First-principles data

Calculations on the (010) surface of FeB4 (Pnnm) (7.9 Å film) with DFT (PBEsol) yield an electron work function of 5.85 eV.

Calculations on the In4La5Sr(110) surface (P4/mmm, no. 123) (5.5 Å thin film) with optPBE-vdW yield an electron work function of 3.16 eV.

With DFT (PBEsol), we obtain for a slab cut parallel to the (11-20) plane of Ga2ZnPdSc4 (roughly 9 Å in thickness, a {110} face of the cubic parent, outermost gallium substituted with tin) an electron work function of 4.16 eV.

Calculations on the (10-11) surface of Co2NiCu2 (R-3m) (8.5 Å film) with DFT (PBEsol) yield an electron work function of 4.65 eV.

With DFT (PBEsol), we obtain for a slab cut parallel to the (010) plane of Ni2VGe (~8 Å thick, indexed on the ordered crystal's axes, outermost Ni replaced by Pt) an electron work function of 4.82 eV.

With DFT (r2SCAN), we obtain for the RhV(001) surface (P2/m, no. 10) (19.5 Å thin film) an electron work function of 4.77 eV.

In experiments on Sn (I41/amd), the work function is 4.42 eV. With DFT (PBEsol), we obtain for the bct Sn(001) surface (I4/mmm, no. 139) (11.8 Å thin film) an electron work function of 4.18 eV.

Calculations on the SnAuMg2(110) surface (P4/mmm, no. 123) (11.5 Å thin film) with DFT (r2SCAN) yield an electron work function of 4.01 eV.

With DFT (PBEsol), we obtain for a slab cut parallel to the (11-20) plane of SnGa2Au2Sr (about 9 Å thick, with copper in place of the outermost gold) an electron work function of 3.75 eV.

Calculations on a slab cut parallel to the (010) plane of CuPdSr3 (film thickness ~8 Å, plane indexed on the ordered lattice) with DFT (PBEsol) yield an electron work function of 2.69 eV.

With r2SCAN+D3(BJ), we obtain for an atomically thin sheet of V2Se3 (C2/m, no. 12) (number of layers: 1) (remark: doubtful: the smearing may have much effect on the result) an electron work function of 5.11 eV.

Calculations on the L12 Ir3Ta(311) surface (4.7 Å thin film) with DFT-LDA yield an electron work function of 4.66 eV.

Calculations on the L10 NiFe(110) surface (P4/mmm, no. 123) (10.5 Å thin film) with DFT-LDA yield an electron work function of 4.96 eV.

Calculations on the (10-11) surface of In3Se2 (R-3m) (7.0 Å film) with DFT (r2SCAN) yield an electron work function of 4.62 eV.

With GAM, we obtain for a Br dopant on a Se site (BrSe) in a sheet of Ta2PtS4Se2 (1 of 10 replaced) an electron work function of 5.01 eV.

Calculations on the InNi2PdSb(11-20) surface (P3m1, no. 156) (6.3 Å thin film) with DFT (PBEsol) yield an electron work function of 4.59 eV.

Calculations on the Sn3NiRu2Sc3(10-10) surface (P-62m, no. 189) (19.2 Å thin film) with DFT (PBEsol) yield an electron work function of 3.98 eV.

Calculations on the AlCo2Si(110) surface (Fm-3m, no. 225) (5.9 Å thin film) with hybrid DFT (HSE06) (remark: doubtful) yield an electron work function of 4.58 eV.

Calculations on the (101) surface of NdCo2P2 (I4/mmm) (3.5 Å film) with DFT (PBEsol) yield an electron work function of 4.85 eV.

Calculations on the (10-10) surface of Ca6NiAs2 (P-62m) (20.4 Å film) with r2SCAN+rVV10 yield an electron work function of 2.52 eV.

With DFT (r2SCAN), we obtain for the Zn3Pt(100) surface (Pmmn, no. 59) (4.4 Å thin film) an electron work function of 4.47 eV.

Calculations on the CuCo2Nb(110) surface (Fm-3m, no. 225) (6.1 Å thin film) with vdW-DF2 yield an electron work function of 4.50 eV.

Calculations on the (010) surface of Sc3SiSe2 (C2/c) (11.4 Å film) with DFT (r2SCAN) yield an electron work function of 3.75 eV.

With r2SCAN+SOC, we obtain for the (100) surface of AgCu (P4/nmm) (4.3 Å film) an electron work function of 4.17 eV.

With hybrid DFT (HSE06), we obtain for the (100) surface of Ca2Ag (I4/mmm) (9.2 Å film) an electron work function of 3.10 eV.

With rVV10, we obtain for an atomically thin sheet of Nb2CSSe (P3m1, no. 156) (number of layers: 1) (remark: doubtful) an electron work function of 5.13 eV.

Calculations on the Co2NbMg(110) surface (P4/mmm, no. 123) (8.6 Å thin film) with DFT (r2SCAN) (remark: doubtful) yield an electron work function of 4.25 eV.

Calculations on a (010) film of WSi2C3 (about 14 Å thick (on the ordered crystal's own axes), with Sn for the outermost C) with HISS yield an electron work function of 4.15 eV.

With DFT (r2SCAN), we obtain for the Ni3ZrGe2(10-10) surface (P6_3/mmc, no. 194) (3.4 Å thin film) an electron work function of 4.51 eV.

With DFT (r2SCAN), we obtain for the Ni2LaGeSb(110) surface (P4/nmm, no. 129) (8.6 Å thin film) an electron work function of 4.04 eV.

Calculations on the BiPdCa(100) surface (Pnma, no. 62) (14.8 Å thin film) with BEEF-vdW yield an electron work function of 4.10 eV.

Calculations on the (110) surface of RhAuGa3 (C2/m) (4.4 Å film) with DFT (r2SCAN) yield an electron work function of 4.62 eV.